Simulation summary

Crystal & Symmetry & Case & Functional & Remark & Result & experiment \\
\hline
LaOI & P4/nmm & - & PBEsol & - & static ε$_{r}$ 12.3 & - \\
PtV$_{2}$P$_{2}$Br$_{2}$ & C2/m, monoclinic & +2% strain along [100], no Poisson relaxation & SevenNet-l3i5 (machine-learned potential) & - & ΔE vs. the undeformed cell 3.798 meV/atom; σ$_{uniaxial}$ (tensile > 0) 3.059 GPa & - \\
HfTa$_{2}$MoC$_{4}$ & R3m, rhombohedral & +3% strain along [1$\bar{1}$00], no Poisson relaxation & WC & - & average DOS within approximately ±0.2 eV of the Fermi level 0.341 states/eV per atom & - \\
paraelectric lithium niobate & - & (0001)-plane biaxial strain: +1.5% & PBE & - & lattice strain perpendicular to the (0001) planes -1.051 % & - \\
ScSbSe$_{2}$Te & R3m, rhombohedral & - & SevenNet-0+D3(BJ) (machine-learned potential) & - & elastic constant C$_{44}$ 15.47 GPa; VRH Poisson's ratio 0.317 & - \\
TiNi (nitinol) & Pmma, orthorhombic & at 9 GPa & PBEsol & - & atomic volume 12.4 Å³/atom & TiNi (P21/m) at ambient pressure: volume 13.73 Å³/atom (diffraction) \\
Ba$_{2}$MnMoSe$_{6}$ & I4/m, tetragonal & - & PBEsol & not the ground state; doubtful: a reported test of magnetic order or of stability may not show what is said of it & net magnetic moment μ 0.28 μB per atom & - \\
AgCuSn$_{2}$ & Pnnm, orthorhombic & - & MACE-MPA-0 (machine-learned potential) & - & Hill shear modulus 11.39 GPa; modulus of elasticity (Hill average) 32.07 GPa & - \\
SnSi$_{5}$Ge$_{6}$ & Pmm2, orthorhombic & - & PBEsol & doubtful: the gap is so narrow that the bands may be crossed or inverted & computed energy band gap 0.12 eV & - \\
ZrTa2VN4 & Cmmm & at 3 GPa & r²SCAN & doubtful & net magnetic moment μ 0.00 μB per atom & - \\
CsRbCo2F8 & P4/nmm & - & PBE+U & - & largest on-site spin moment 3.230 μ_B & - \\
In2GaPAs2 & P-4m2 & +2% biaxial strain in the (001) plane & PET-MAD-S 1.6+D3(BJ) (machine-learned potential) & - & atomic volume 25.6 Å³/atom & - \\
VNb2CN2 & C2 & - & PBEsol & doubtful & unscreened plasma energy averaged over polarisation directions 3.729 eV & - \\
ordered YTa$_{0.5}$Nb$_{0.5}$O$_{4}$ & C2, monoclinic & -1.5% uniaxial strain parallel to [001] & r²SCAN & - & harmonic average of the effective mass of holes over crystal directions 1.930 m_0 & - \\
PdNiGeSi & Pm, monoclinic & (001)-plane biaxial strain: +3% & PBEsol & - & cell parameter a 5.635 Å; b 3.540 Å; cell parameter along the c axis 5.724 Å; ρ 7.732 g/cm³; mean nearest-neighbour distance 2.381 Å; shortest Ni–neighbor distance in the first coordination shell 2.375 Å & - \\
FeCo$_{2}$Pd & C2/m, monoclinic & - & EAM (force field) & - & atomic volume 12.1 Å³/atom & - \\